Calculated properties

SevenNet-l3i5 (machine-learned potential) predicts that trigonal zinc germanium nitride (P3m1) has a cell volume per atom of 12.0 Å³/atom. As measured, ZnGeN2 (Pna21) has a volume of 11.40 Å³/atom (diffraction).
GGA-PBE predicts that BaNi4Sn2 (I4/mcm) has a cell volume per atom of 18.0 Å³/atom.
r2SCAN meta-GGA predicts that orthorhombic HfZrN2 (Pmma) (biaxially strained by -2.4% in the (010) plane) has a cell volume per atom of 11.4 Å³/atom.
GGA-PBEsol predicts that TaNbS5 (Amm2) has a cell volume per atom of 23.8 Å³/atom.
LDA+U gives cubic rubidium cadmium fluoride (Pm-3m) a cell volume per atom of 16.4 Å³/atom.
PET-MAD-S 1.6 (machine-learned potential) predicts that Ru3Pt (Imm2) has a cell volume per atom of 13.9 Å³/atom.
CHGNet 0.3.0 (machine-learned potential) gives trigonal Ag5CuSn6 (P-3m1) a cell volume per atom of 23.1 Å³/atom.
MACE-MPA-0 (machine-learned potential) predicts that tetragonal LiZnH2 (P4/mmm) has a cell volume per atom of 9.5 Å³/atom.
rVV10 predicts that V3Al (Pm-3n) has a cell volume per atom of 13.9 Å³/atom.
GGA-PBE predicts that tetragonal Ta4NiP (P4/mcc) has a cell volume per atom of 15.7 Å³/atom.
GGA-PBE gives cubic Fe4SbAs (F-43m) a cell volume per atom of 14.8 Å³/atom.
GGA-PBE gives tetragonal Ge2Zn2SeTe3 (P4/mmm) a cell volume per atom of 24.5 Å³/atom.
WC predicts that BaS2 (C2/c) has a cell volume per atom of 28.6 Å³/atom. As measured, it has a volume of 29.04 Å³/atom (diffraction).
MACE-MPA-0+D3(BJ) (machine-learned potential) predicts that tetragonal SrCaZr2O6 (P4mm) has a cell volume per atom of 14.6 Å³/atom.
AM05 gives cubic nickel (Fm-3m) a cell volume per atom of 10.3 Å³/atom. As measured, it has a volume of 10.94 Å³/atom (293 K, diffraction).
revPBE predicts that orthorhombic FeCoB2 (Pmn2_1) (biaxially strained by -1.5% in the (010) plane) has a cell volume per atom of 7.9 Å³/atom.
PET-OMAD-S (machine-learned potential) predicts that half-Heusler ZrCoBi (+0.75% [110] uniaxial strain) has a cell volume per atom of 19.3 Å³/atom.
GFN1-xTB (tight binding) predicts that trigonal In3BN4 (P3m1) has a cell volume per atom of 14.4 Å³/atom.
PET-OMAD-S (machine-learned potential) predicts that hexagonal PbSb (P-6m2) has a cell volume per atom of 28.2 Å³/atom.
GGA-PBEsol gives tetragonal MoTiTe4 (P4/mmm) (biaxially strained by -1.5% in the (001) plane) a cell volume per atom of 24.6 Å³/atom.
GFN1-xTB (tight binding) gives bixbyite gallium oxide (under 10 GPa) a cell volume per atom of 10.1 Å³/atom. In experiments on Ga2O3 (C2/m) at ambient pressure, the volume is 10.44 Å³/atom (273 K, diffraction).
GGA-PBEsol gives wurtzite ZnS (P63mc) (started as wurtzite) a cell volume per atom of 19.2 Å³/atom. When ZnS (P63mc) is measured, the volume is 19.81 Å³/atom (diffraction).
rigid-ion Morse (force field) gives rhombohedral scandium aluminate (R3c) (+1.2% [11-20] uniaxial strain) a cell volume per atom of 10.1 Å³/atom. Experimentally, unstrained ScAlO3 (Pnma) has a volume of 9.30 Å³/atom (293 K, diffraction).
r2SCAN meta-GGA gives orthorhombic cesium copper tribromide (C222_1) (biaxially strained by -1.5% in the (010) plane) a cell volume per atom of 30.7 Å³/atom. Experimentally, unstrained CsCuBr3 (C2221) has a volume of 30.98 Å³/atom (diffraction).